First-principles data

α-BiFeO₃, shear strain of +3.6% between the [1-100] and [11-20] directions by r2SCAN0 -> magnetic moment per atom 0.00 Bohr magnetons per atom [experiment: BiFeO3 (perovskite): saturation moment per atom 0.01 μB (in a saturating field, 5 K, weak ferromagnetism of canted antiferromagnet, epitaxial film, SQUID magnetometry)]
Mg₂In₂Se₃Te₂ [P-3m1] by rev-vdW-DF2 -> hole effective mass (harmonic mean over directions) 0.260 m_0
Fe₃Pt₁₂Cu [P4/mmm] by r²SCAN (remark: not the ground state) -> magnetic moment per atom 0.86 Bohr magnetons per atom
MgZn₆Te₇ [R3m] by PBEsol -> hole effective mass (harmonic mean over directions) 0.222 m_0
Hf₂O [P4₂/mnm] by r²SCAN (remark: doubtful) -> volume per atom 15.4 A^3/atom
XeF₄ [I4/m], shear strain of +4.5% between the [001] and [110] directions by HSE06+BSE -> ground-state direct-exciton binding energy 3.499 eV, E_opt (first bright exciton) 3.576 eV
Pb2Cr3As2O2 [I-4m2], -3% biaxial strain in the (001) plane by HSE06 (remark: doubtful: it relaxed to a cell whose proportions differ from the given one's by over 8%) -> magnetic moment per atom 0.41 Bohr magnetons per atom
ordered LaAl₀.₇₅In₀.₂₅ [C2/m] by rVV10 (remark: doubtful: it includes the strain energy of another functional's geometry) -> ΔH_f -0.41 eV per atom
LiHfRhPb [F-43m] by rVV10 -> wavenumber of the lowest-lying optical phonon at the Brillouin zone centre (negative if imaginary) 122.8 cm^-1
Fe₅Ni₇ [C2/m] by MEAM (force field) -> volume per atom 11.4 A^3/atom
La₂PdAs₂ [P6₃/mmc] by PET-OMAD-S (machine-learned potential) -> c44 41.60 GPa, ν_H 0.333, polycrystalline P-wave velocity 4.045 km s⁻¹, polycrystalline shear wave velocity 2.023 km s⁻¹, Θ_D (elastic) 232.7 K
PbSn₅Te₆ [C2/m] by WC -> volume per atom 32.0 A^3/atom
Rb₂PtC₆N₆ [P-31m] by PBEsol -> hole effective mass (harmonic mean over directions) 4.716 m_0, Voigt–Reuss–Hill shear modulus 4.96 GPa, Young's modulus E in the Hill approximation 13.40 GPa, c11 19.82 GPa, c12 12.01 GPa
HfZr₂N [Immm], ε_biax = +0.75% in the (001) plane by r²SCAN -> distance from zirconium to the furthest atom in its first coordination sphere 2.274 Å, lattice strain Δd/d_0 of the (001) planes -0.459 %
NbGe2 [I4/mmm], -1.5% biaxial strain in the (001) plane by MACE-MPA-0 (machine-learned potential) -> volume per atom 16.3 A^3/atom
CuAgAs₂N₄ [I-4] by PBEsol -> mean density of states in a window of roughly ±0.2 eV centred on E_F 0.300 states/eV per atom
SrLaAgSe₃ [C2/m], (010) biaxial strain, ε_∥ = +1.5%, ε_⊥ = 0 by HSE06 -> theoretical minimum direct band gap 1.816 eV, strain energy per atom 3.963 meV/atom, average of the two in-plane principal stresses (tension taken as positive) 1.455 GPa
Mn2CuC [R-3m], on the lattice of Mn2ZnC by r²SCAN -> mean density of states in a window of roughly ±0.2 eV centred on E_F 0.370 states/eV per atom, ⟨v_F⟩ 3.632 10⁵ m/s, spin polarization near the Fermi level -55.18 %, largest local spin magnetic moment μ_spin 2.947 Bohr magnetons
ordered Cd₀.₂₅Zn₀.₇₅S [I-42m] by PET-OMat-S (machine-learned potential) -> compression modulus 65 GPa
Ag [Fm-3m], ε_biax = -1.5% in the (110) plane by HSE06 -> mean density of states in a window of roughly ±0.2 eV centred on E_F 0.236 states/eV per atom, ⟨v_F⟩ 16.15 10⁵ m/s, average of the two in-plane principal stresses (tension taken as positive) -1.027 GPa
V₂PdCu [P4/mmm], shear strain of +1.5% between the [001] and [110] directions by PET-OMat-S (machine-learned potential) -> strain energy per atom 0.982 meV/atom, shear stress τ 1.581 GPa
ScNi₆Zn [P-6m2] by HISS -> mean density of states in a window of roughly ±0.2 eV centred on E_F 0.311 states/eV per atom, spin polarization near the Fermi level 4.63 %, largest local spin magnetic moment μ_spin 0.803 Bohr magnetons
C₆N₆O₃ [P2₁/c], at 2 GPa by rVV10 -> volume per atom 11.6 A^3/atom [experiment: C6N6O3 (P21/c) at ambient pressure: volume 13.90 Å³/atom (293 K, diffraction)]
Ti₃Fe₂Pd [P4/mmm] by r²SCAN -> lattice constant a 2.891 Å, lattice constant c 9.808 Å, crystal density 7.326 g/cm³, average nearest-neighbor distance 2.576 Å
β-KrF₂, at 8 GPa by r2SCAN+D3(BJ) -> hole effective mass (harmonic mean over directions) 1.462 m_0
Y2Mn2Ga2B [C2/m], +1% biaxial strain in the (100) plane, other dimensions held by HSE06 -> theoretical bandgap energy 0.00 eV
NbSeSH [R3m], -1.5% strain applied along the [11-20] axis by r2SCAN+D3(BJ) -> hole effective mass (harmonic mean over directions) 0.791 m_0, strain energy per atom 2.346 meV/atom, uniaxial stress (tension positive) -3.217 GPa
C₇H₇NO₂Se₄ [P2₁/c], in the unit cell of C₇H₇NO₂S₄ by HSE06+D3 -> theoretical minimum direct band gap 2.290 eV, hole effective mass (harmonic mean over directions) 2.271 m_0
In2AlP2As [P3m1], +1.6% biaxial strain in the (0001) plane by WC -> theoretical bandgap energy 0.45 eV
In₅Sn₂ [C2/m] by SG4 (remark: doubtful) -> mean density of states in a window of roughly ±0.2 eV centred on E_F 0.458 states/eV per atom
Ba₂MnMoO₆ [Fm-3m] by optB88-vdW+SOC -> magnetic moment per atom 0.35 Bohr magnetons per atom
Mn₄HgGaC₂ [P-6m2], ferromagnetic by r²SCAN (remark: doubtful) -> volume per atom 12.2 A^3/atom